Computed values

We ran WC on Co2Zn2Si in P-3m1, No. 164 and found that its mean atomic volume is 13 Å³ per atom.
When D022 NbAl3 ((110)-plane biaxial strain: -2.4%) is calculated with MACE-MPA-0 (machine-learned potential), the mean atomic volume is 15 Å³ per atom.
We ran MS0 on TaB in Cmcm, No. 63 and found that its mean atomic volume is 11 Å³ per atom. Measurements on it find a volume of 11.21 Å³/atom (diffraction).
When Rb2PdClF2Br in Amm2 is calculated with PBEsol, the mean atomic volume is 25 Å³ per atom.
When CuBiS2 in R-3m, No. 166 is calculated with r2SCAN, the mean atomic volume is 27 Å³ per atom. As measured, CuBiS2 (Pnma) has a volume of 21.81 Å³/atom (diffraction).
We ran PBEsol on In3Al2P2As3 in Imm2 and found that its mean atomic volume is 25 Å³ per atom.
When K2Li2HfSe4 in C2/m, No. 12 is calculated with WC, the mean atomic volume is 24 Å³ per atom.
We ran optPBE-vdW on KI2 in R-3m, No. 166 and found that its mean atomic volume is 54 Å³ per atom.
We ran r2SCAN+SOC on La3Zn2 in I4/mmm, No. 139 and found that its mean atomic volume is 29 Å³ per atom.
When MgAs2O6 in P-31m, No. 162 is calculated with LDA, the mean atomic volume is 10 Å³ per atom.
We ran r2SCAN on SnGe4 in R3m, No. 160 (-1.6% [0001] uniaxial strain) and found that its mean atomic volume is 25 Å³ per atom.
When SrSbPO6 in P312 is calculated with r2SCAN, the mean atomic volume is 13 Å³ per atom.
We ran PET-MAD-S 1.6 (machine-learned potential) on BaCa5Sr3Mg3 in Cmm2 and found that its mean atomic volume is 42 Å³ per atom.
When Mn2Co2HfZrSi4 in C222, No. 21 is calculated with r2SCAN+rVV10, the mean atomic volume is 14 Å³ per atom.
We ran vdW-DF3-opt2 on ZnPbAs2 in I-42d, No. 122 (at 2 GPa) and found that its mean atomic volume is 26 Å³ per atom.
We ran r2SCAN+rVV10 on BaCu2P4 in Fddd and found that its mean atomic volume is 21 Å³ per atom.
When Zr2TaNbO8F2 in P2, No. 3 is calculated with PET-OMAD-S (machine-learned potential), the mean atomic volume is 13 Å³ per atom.
When BaCaCuGa in R3m, No. 160 is calculated with r2SCAN+rVV10, the mean atomic volume is 32 Å³ per atom.
When Mg2SnGeN4 in Pmn21 (-1% uniaxial strain along [100]) is calculated with PBEsol, the mean atomic volume is 13 Å³ per atom.
When Rb2KTcO4 in I-4, No. 82 is calculated with LDA, the mean atomic volume is 19 Å³ per atom.
We ran PET-MAD-S 1.6 (machine-learned potential) on InAl2PSb2 in Cm and found that its mean atomic volume is 28 Å³ per atom.
When W2C in P-31m is calculated with PBEsol, the mean atomic volume is 12 Å³ per atom.
We ran vdW-DF-C09 on PtNiCuAl3 in P3m1, No. 156 (+2.4% [1-100] uniaxial strain) and found that its mean atomic volume is 13 Å³ per atom.
We ran PET-OMAD-S+D3(BJ) (machine-learned potential) on CsKNa2Te2 in P4mm and found that its mean atomic volume is 34 Å³ per atom.
We ran r2SCAN+SOC on NbAu in Pmma and found that its mean atomic volume is 17 Å³ per atom.
We ran PBEsol on Au2In in I4/mmm, No. 139 and found that its mean atomic volume is 19 Å³ per atom.
We ran revTPSS on RbKZn2As2 in P-3m1, No. 164 and found that its mean atomic volume is 27 Å³ per atom.
When Nb4Se3S in P-6m2, No. 187 is calculated with r2SCAN, the mean atomic volume is 17 Å³ per atom.
We ran rev-vdW-DF2 on Ta2MoN3 in R32, No. 155 (+2% [0001] uniaxial strain) and found that its mean atomic volume is 11 Å³ per atom.
When RbC2N2Br in C2/m (-0.75% biaxial strain in the (001) plane) is calculated with WC, the mean atomic volume is 29 Å³ per atom.
When MnZnSn2O6 in R3, No. 146 is calculated with MACE-MPA-0 (machine-learned potential), the mean atomic volume is 12 Å³ per atom.
We ran PET-OMat-S (machine-learned potential) on MnIr3 in P4/mmm, No. 123 ((110)-plane biaxial strain: +0.75%) (remark: not the ground state) and found that its mean atomic volume is 14 Å³ per atom.